We ran DFT (r2SCAN) on a (100)-oriented surface of Rh3Cu in I4/mmm (9.3 Å thin film) and found that its mean NN distance is 2.612 angstrom, its vertical distance between the film's topmost and bottommost nuclei is 7.449 angstrom and its separation of the closest pair of atoms is 2.592 angstrom.

When a (100)-oriented surface of K2PdS2 in Immm (5.4 Å thin film) is calculated with optB88-vdW, the work function is 2.9 eV.

We ran hybrid DFT (HSE06) on Cu3AgCd2Ge2Te8 in C2 (remark: doubtful: it includes the strain energy of another functional's geometry) and found that its energy of mixing ΔE_mix (reference states: Cu2CdGeTe4 and Ag2CdGeTe4, both in space group I-42m) is 2.962 meV per atom.

When Hf5MoSi4 in P4/m is calculated with optB88-vdW, the near-Fermi-level density of states (DOS, window half-width ≈ 0.4 eV) is 0.475 states/eV per atom.

When a (001)-oriented surface of Ti4NiAl7 in Immm (18.0 Å thin film) is calculated with DFT (r2SCAN), the mean NN distance is 2.679 angstrom, the vertical distance between the film's topmost and bottommost nuclei is 16.02 angstrom and the separation of the closest pair of atoms is 2.643 angstrom.

We ran hybrid DFT (HSE06) on a (0001)-oriented surface of Fe4CoAl2 in R-3m (17.3 Å thin film) (remark: doubtful: it includes the strain energy of another functional's geometry) and found that its specific surface energy is 2.7 J m-2.

We ran HSE12 on neutral V_{Zn} (site 1 of 3) in Sc4IrZn3 in P4/mmm (periodic cell with 32 atoms) and found that its near-Fermi-level density of states (DOS, window half-width ≈ 0.4 eV) is 0.429 states/eV per atom.

When V5Al in Cmmm is calculated with BEEF-vdW, the near-Fermi-level density of states (DOS, window half-width ≈ 0.2 eV) is 1.018 states/eV per atom.

We ran r2SCAN+rVV10 on Bi_{Se} in WSeTe in Pmmn (1 in every 8 substituted) and found that its cell length a is 3.433 angstrom, its unit-cell edge length b is 13.99 angstrom, its c-axis length is 5.936 angstrom, its mean dopant-site bond length (CN = 3) is 2.861 angstrom and its change in average atomic volume is 1.635 %.

We ran DFT (r2SCAN) on a slab model of the (100) surface of Mo2RuNi (~8 Å thick ({110} of the parent tetragonal lattice), outermost Ni replaced by Ag) and found that its calculated electronic band gap is 0.0 eV.

We ran PET-OMat-S+D3(BJ) (machine-learned potential) on a (100)-oriented surface of GaAl4As2Sb3 in I-4m2 (8.4 Å thin film) and found that its specific surface energy is 0.8 J m-2.

When the (101) surface of FeRh4 in I4/mmm (7.9 Å film) is calculated with BEEF-vdW (remark: not the ground state), the near-Fermi-level density of states (DOS, window half-width ≈ 0.2 eV) is 1.600 states/eV per atom, the degree of spin polarisation around E_F is -0.01 % and the largest on-site spin moment is 2.985 μB.

When Ta5W4Co in P4/mmm is calculated with hybrid DFT (HSE06), the calculated electronic band gap is 0.0 eV.

We ran DFT (r2SCAN) on a (110)-oriented surface of Pt3PdNi4 in P4mm (5.7 Å thin film) and found that its degree of spin polarisation around E_F is -61.67 % and its largest on-site spin moment is 1.143 μB.

We ran DFT (PBEsol) on a slab model of the (100) surface of zirconium monosulfide (roughly 9 Å in thickness, outermost S sites occupied by Se) and found that its mean NN distance is 2.561 angstrom, its height difference Δz between the highest and lowest atoms is 7.919 angstrom and its minimum distance d_min from a substitution site to any atom in the rest of the slab is 2.707 angstrom.

When Hf_{Zr} in Ca4Zr3TaN8 in R-3m (1 in every 6 substituted) is calculated with DFT (PBEsol), the near-Fermi-level density of states (DOS, window half-width ≈ 0.4 eV) is 0.126 states/eV per atom.

We ran r2SCAN+rVV10 on neutral S_{Te} (site 4 of 4) in WMoS2Te2 in Pm (periodic cell with 24 atoms) and found that its average outward relaxation of the first-neighbor shell around the defect is -0.050 angstrom and its largest host-atom relaxation distance is 0.100 angstrom.

When Hf substituting for Ta in TaW2Mo in P4/mmm (1 in 8) is calculated with DFT (PBEsol), the ΔE_sub is 0.4 eV.

When a (010)-oriented surface of TiCoAs in Pnma (7.3 Å thin film) is calculated with MS-B86bl, the calculated electronic band gap is 0.0 eV.

We ran DFT (r2SCAN) on a (010)-oriented surface of Au3In2Bi in Cmcm (7.7 Å thin film) and found that its near-Fermi-level density of states (DOS, window half-width ≈ 0.2 eV) is 0.511 states/eV per atom.

When Mn_{Co} (site 2 of 9) in Ir5Co9 in P3m1 (x_Mn = 3.7%) is calculated with DFT (PBEsol) (remark: doubtful), the cell length a is 2.615 angstrom, the c-axis length is 28.37 angstrom, the mean dopant-site bond length (CN = 12) is 2.584 angstrom and the change in average atomic volume is 0.034 %.

We ran DFT (PBEsol) on η-TiNi3 and found that its cell volume per atom is 11 A^3/atom. Experiment gives it a volume of 11.67 Å³/atom (diffraction).

We ran rev-vdW-DF2 on a sheet of CrOCl in Pmmn (1 layer) and found that its net magnetic moment μ is 1.0 μB/atom.

When W_{V} in V2MoB6 in P6/mmm (1 in every 6 substituted) is calculated with DFT (r2SCAN), the near-Fermi-level density of states (DOS, window half-width ≈ 0.4 eV) is 0.421 states/eV per atom.

When neutral V_{F} (site 2 of 4) in BaFe2F8 in C2 (periodic cell with 33 atoms) is calculated with DFT (PBEsol) (remark: doubtful), the net spin magnetisation per cell is 0.191 μB and the largest on-site spin moment is 3.880 μB.

When the (11-20) surface of MgHg2ZnTe4 in R3m (4.5 Å film) is calculated with vdW-DF-cx, the IP is 5.4 eV.

When Hf_{Ti} in ZrTiSi2O8 in Cm (1 in every 4 substituted) is calculated with GW (G₀W₀@r2SCAN), the calculated widest band gap in the vicinity of the Fermi level is 5.555 eV and the calculated energy gap between occupied and unoccupied states is 5.555 eV.

When a slab model of the (010) surface of iron(II) pyrophosphate (roughly 12 Å in thickness, outermost Fe sites occupied by Cr) is calculated with HISS, the calculated electronic band gap is 4.4 eV.

We ran rev-vdW-DF2 on a (110)-oriented surface of BaPdGe in P213 (14.3 Å thin film) (remark: doubtful: it includes the strain energy of another functional's geometry) and found that its specific surface energy is 0.9 J m-2.

When As substituting for S (site 4 of 4) in TaSn3S8 in P-3m1 (1 in 24) is calculated with BEEF-vdW, the near-Fermi-level density of states (DOS, window half-width ≈ 0.4 eV) is 0.282 states/eV per atom.

We ran DFT (r2SCAN) on a neutral Li vacancy in LiMgN in F-43m (48-atom cell) and found that its calculated widest band gap in the vicinity of the Fermi level is 3.072 eV and its calculated energy gap between occupied and unoccupied states is 0.000 eV. When undoped LiMgN (alloy, Fm-3m) is measured, the band gap is 3.3 eV.

We ran DFT (r2SCAN) on a (100)-oriented surface of cadmium diarsenide in Pna21 (10.3 Å thin film) and found that its specific surface energy is 0.3 J m-2.